According to r²SCAN+rVV10, Ba2 Cl1 F1 O1 (space group Cmme) has a net magnetic moment μ of 0.00 μB/atom.

At the r²SCAN level, Al3 B1 N4 (space group I-42m) shows a density of 3.34 g/cm^3, an E_compound − E_competing phases of 212 meV per atom and a cohesion energy of 5.87 eV atom⁻¹.

According to r²SCAN, O2 S2 Sc2 Zr1 (space group P63/mmc) has an E_form of -2.87 eV atom⁻¹.

At the r²SCAN+rVV10 level, Li2CdCl4 (space group C2) shows a computed band gap of 4.73 eV.

At the r²SCAN+D4 level, C2H3N2Cl2 (space group P-1) shows a net magnetic moment μ of 0.00 μB/atom.

At the r²SCAN level, Bi2 Li8 O7 (space group C2/m) shows an E_form of -1.76 eV atom⁻¹.

According to optB86b-vdW, Li1 N1 Sn1 (space group P63mc) has a density of 4.99 g/cm^3.

At the r²SCAN+rVV10 level, As1 Te2 Tl1 (space group R-3m) shows a density of 7.33 g/cm^3, an E_compound − E_competing phases of 18 meV per atom and a cohesion energy of 2.73 eV atom⁻¹.

According to r²SCAN, MnNiGa3 (space group P3m1) has an E_form of -0.26 eV atom⁻¹.

According to r²SCAN, SrCaGa4H4 (space group P-3m1) has a compression modulus of 52 GPa.

At the r²SCAN+U level, Cs4 Fe3 I5 O24 (space group P2/m) (remark: the magnetic order is undecided) shows a maximum magnetic moment on an individual atom of 3.97 μB, a saturation magnetisation μ_0M_s of 0.10 T, a magnitude of the spin polarisation P at the Fermi energy of 16 % and a min(E_non-FM) − E_FM of -52 meV per magnetic atom.

According to r²SCAN, monoclinic Cr3Te4 has a maximum magnetic moment on an individual atom of 3.57 μB, a saturation magnetisation μ_0M_s of 0.66 T, a magnitude of the spin polarisation P at the Fermi energy of 99 % and a min(E_non-FM) − E_FM of 30 meV per magnetic atom. Measurements on it find an ordered moment of 2.68 μB (monoclinic, single crystal, for Cr, 3 K, field-dependent magnetization M(H)) and a saturation moment per atom of 0.986 μB (monoclinic).

At the DD-r²SCANH with spin-orbit coupling level, RbAuTe (space group Pmma) shows a computed band gap of 1.93 eV.

According to rev-vdW-DF2, As2 Ga1 K3 (space group Ibam) has an E_form of -0.49 eV atom⁻¹.

According to r²SCAN, B2 Hf1 Hg1 O6 (space group R-3) has a net magnetic moment μ of 0.00 μB/atom.

At the the RPA on formation and cohesion (on PBEsol's orbitals) level, Mg1 Pt1 Y1 (space group P-62m) shows an energy of formation from the elements within the RPA of -0.98 eV atom⁻¹.